DFT results

We ran GGA-PBEsol on Li$_3$CrO$_3$H$_3$ in R3 and found that its harmonic average of the effective mass of holes over crystal directions is 2.958 m0, its Voigt–Reuss–Hill shear modulus is 25.55 GPa, its Young's modulus (Voigt–Reuss–Hill average) is 65.37 GPa, its elastic constant C$_{11}$ is 116.9 GPa and its elastic constant C$_{12}$ is 42.77 GPa.
When GeP$_2$O$_6$F$_2$ in P$\bar{3}$ (at the lattice parameters of TiP$_2$O$_6$F$_2$) is calculated with rev-vdW-DF2 (remark: doubtful), the harmonic average of the effective mass of holes over crystal directions is 3.059 m0.
When Ba$_3$CaSn$_2$O$_8$ in P$\bar{3}$m1 is calculated with HLE17 (remark: doubtful), the harmonic average of the effective mass of holes over crystal directions is 2.785 m0.
We ran SCAN on Ca$_{10}$N$_4$SeS$_3$ in P1 (remark: doubtful) and found that its harmonic average of the effective mass of holes over crystal directions is 1.776 m0.
When Ar (argon) in Im$\bar{3}$m (at a pressure of 2 GPa) is calculated with HSE06+D3 (remark: doubtful), the harmonic average of the effective mass of holes over crystal directions is 2.004 m0.
When K3In2Br5 in I4/mmm is calculated with rSCAN, the harmonic average of the effective mass of holes over crystal directions is 0.443 m0.
When Ga$_2$TeSe in P6$_3$mc is calculated with rev-vdW-DF2, the harmonic average of the effective mass of holes over crystal directions is 0.192 m0, the Voigt–Reuss–Hill shear modulus is 16.19 GPa, the Young's modulus (Voigt–Reuss–Hill average) is 40.46 GPa, the elastic constant C$_{11}$ is 76.04 GPa and the elastic constant C$_{12}$ is 18.87 GPa.
When oxammite (C$_2$H$_{10}$N$_2$O$_5$) (at a pressure of 4 GPa) is calculated with HSE06+D3(BJ) (remark: doubtful), the harmonic average of the effective mass of holes over crystal directions is 4.148 m0.
When Sr6N2BiP in Fm-3m is calculated with optB88-vdW (remark: doubtful: the gap is so narrow that the bands may be inverted), the harmonic average of the effective mass of holes over crystal directions is 0.171 m0.
When SbI3Cl8 in P-1 is calculated with PBEsol+D3(BJ) (remark: doubtful), the harmonic average of the effective mass of holes over crystal directions is 3.167 m0.
When BeZn$_2$Se$_2$Te in P3m1 ((10$\bar{1}$0) in-plane biaxial strain of +2.25%) is calculated with TM, the harmonic average of the effective mass of holes over crystal directions is 0.320 m0.
We ran r²SCAN+D3(BJ) on CH4N2Te in P21212 and found that its harmonic average of the effective mass of holes over crystal directions is 0.916 m0.
When CHF$_3$ in P6$_3$ (at a pressure of 3 GPa) is calculated with r²SCAN+D3(BJ) (remark: doubtful), the harmonic average of the effective mass of holes over crystal directions is 7.757 m0.
When Sr$_4$GeSeCl$_2$ in P2/m is calculated with r²SCAN (remark: doubtful: the gap is so narrow that the bands may be inverted), the harmonic average of the effective mass of holes over crystal directions is 0.270 m0.
Measurements on unstrained NiMoO4 (C2/m) find an ordered moment of 1.45 μB (for Ni, 1.5 K, neutron powder diffraction). When alpha-nickel(II) molybdate in C2/m (+2.4% biaxial strain in (001), no Poisson relaxation) is calculated with HISS, the harmonic average of the effective mass of holes over crystal directions is 1.429 m0 and the largest local spin magnetic moment μ$_{spin}$ is 1.788 μ_B.
We ran PBEsol+D3 on As$_2$S$_2$Se in R3m ((0001) in-plane biaxial strain of +1%) and found that its harmonic average of the effective mass of holes over crystal directions is 0.457 m0.
We ran SCAN on Sr10N4SeS3 in P1 and found that its harmonic average of the effective mass of holes over crystal directions is 2.162 m0.
We ran GLLB-SC on ScBiO$_4$ in Cmmm (at a pressure of 4 GPa) and found that its harmonic average of the effective mass of holes over crystal directions is 1.868 m0.
We ran LMBJ on BiNbO4 in P2/c and found that its harmonic average of the effective mass of holes over crystal directions is 0.914 m0.
When Ag$_2$ZnSiSe$_2$Te$_2$ in C2 (+2% strain applied along the [100] axis) is calculated with GGA-PBEsol (remark: doubtful: the gap is so narrow that the bands may be inverted), the harmonic average of the effective mass of holes over crystal directions is 0.304 m0.
When Ca$_2$GeO$_4$ (dicalcium germanate) in I4/mmm (at a pressure of 16 GPa) is calculated with mTASK, the harmonic average of the effective mass of holes over crystal directions is 1.276 m0.
We ran r²SCAN+rVV10 on FePb2C6N6 in P-3 (remark: doubtful) and found that its harmonic average of the effective mass of holes over crystal directions is 1.834 m0.
We ran AK13 on InGa2Al3As6 in P3m1 (-0.8% uniaxial strain along [11-20]) and found that its harmonic average of the effective mass of holes over crystal directions is 0.377 m0.
When KInCl$_3$ in R3 is calculated with GGA-PBEsol, the harmonic average of the effective mass of holes over crystal directions is 1.206 m0, the Voigt–Reuss–Hill shear modulus is 6.04 GPa, the Young's modulus (Voigt–Reuss–Hill average) is 16.39 GPa, the elastic constant C$_{11}$ is 30.51 GPa and the elastic constant C$_{12}$ is 18.93 GPa.